We ran HSE06 on ZrAg2F8 in P-3m1 and found that its calculated least direct gap is 2.78 eV.
We ran HSE06 on Tl3Ge2Cl7 in I4/mmm and found that its calculated least direct gap is 1.70 eV, its calculated band gap with spin-orbit coupling is 1.62 eV and its calculated least direct gap with spin-orbit coupling is 1.62 eV.
When Co2TlCsCl8 in P-1 is calculated with HSE06, the calculated least direct gap is 2.03 eV and the calculated band gap with spin-orbit coupling is 2.01 eV.
When FeAsP in Pmn21 is calculated with HSE06, the calculated least direct gap is 1.72 eV and the calculated band gap with spin-orbit coupling is 1.35 eV.
When NaSr3Be3B3O9F4 in R3m is calculated with HSE06, the calculated least direct gap is 6.80 eV and the calculated band gap with spin-orbit coupling is 6.77 eV.
We ran HSE06 on Dy2GeI2 in P-3m1 (remark: 4f levels left out) and found that its calculated least direct gap is 0.89 eV.
We ran HSE06 on Tl3AsO4 in P63 and found that its calculated least direct gap is 3.58 eV, its calculated band gap with spin-orbit coupling is 3.30 eV and its calculated least direct gap with spin-orbit coupling is 3.50 eV.
When IrPuMg2O8 in Cmmm is calculated with HSE06, the calculated least direct gap is 0.87 eV.
When KLuBeSe3 in Cmcm is calculated with HSE06, the calculated least direct gap is 3.07 eV and the calculated band gap with spin-orbit coupling is 2.86 eV.
When MnCsSe2 in Immm is calculated with r2SCAN+rVV10, the calculated least direct gap is 0.31 eV.
When GaCsBr3 in P21/c is calculated with HSE06, the calculated least direct gap is 4.31 eV and the calculated band gap with spin-orbit coupling is 4.26 eV.
When RbCsB2Br8 in P-3 is calculated with HSE06, the calculated least direct gap is 6.01 eV, the calculated band gap with spin-orbit coupling is 5.85 eV and the calculated least direct gap with spin-orbit coupling is 5.87 eV.
When PuKCs2Cl6 in P21/c is calculated with r2SCAN+U, the calculated least direct gap is 2.07 eV and the calculated band gap with spin-orbit coupling is 1.90 eV.
We ran HSE06 on ZrTiS4 in P2/m and found that its calculated least direct gap is 1.30 eV and its calculated band gap with spin-orbit coupling is 1.04 eV.
When C26H31NO3 in P1 is calculated with HSE06, the calculated least direct gap is 5.32 eV and the calculated band gap with spin-orbit coupling is 5.25 eV.
We ran HSE06 on HfSrO3 in P4/mbm and found that its calculated least direct gap is 5.48 eV, its calculated band gap with spin-orbit coupling is 5.24 eV and its calculated least direct gap with spin-orbit coupling is 5.33 eV. In experiments on HfSrO3 (Pnma), the band gap is 6.1 eV (film, spectroscopic ellipsometry). In experiments on HfSrO3 (cubic perovskite, Pm-3m), the band gap is 6.1 eV.
We ran HSE06 on BaLiH3 in Pm-3m and found that its calculated least direct gap is 3.65 eV and its calculated band gap with spin-orbit coupling is 3.26 eV.
We ran HSE06 on BiY2Na3Se6 in C2/m and found that its calculated least direct gap is 3.51 eV, its calculated band gap with spin-orbit coupling is 2.62 eV and its calculated least direct gap with spin-orbit coupling is 2.71 eV.
When tolbachite (CuCl2) in C2/m is calculated with HSE06, the calculated least direct gap is 2.90 eV.
We ran HSE06 on FeSi-type RuSi in P213 and found that its calculated least direct gap is 0.83 eV and its calculated band gap with spin-orbit coupling is 0.66 eV. When it is measured, the band gap is 0.26 eV (electrical transport) and the band gap is 0.31 eV (activated resistivity).
We ran HSE06 on CuPbLi2F8 in Cmmm and found that its calculated least direct gap is 3.58 eV and its calculated band gap with spin-orbit coupling is 3.56 eV.
When SnGeO3 in R-3 is calculated with HSE06, the calculated least direct gap is 3.94 eV, the calculated band gap with spin-orbit coupling is 2.80 eV and the calculated least direct gap with spin-orbit coupling is 3.93 eV.
When RaMn2Sb2 in I4/mmm is calculated with HSE06, the calculated least direct gap is 1.25 eV and the calculated band gap with spin-orbit coupling is 0.82 eV.
We ran HSE06 on Re3CsS4Br2 in P21/c and found that its calculated least direct gap is 2.76 eV, its calculated band gap with spin-orbit coupling is 2.52 eV and its calculated least direct gap with spin-orbit coupling is 2.66 eV.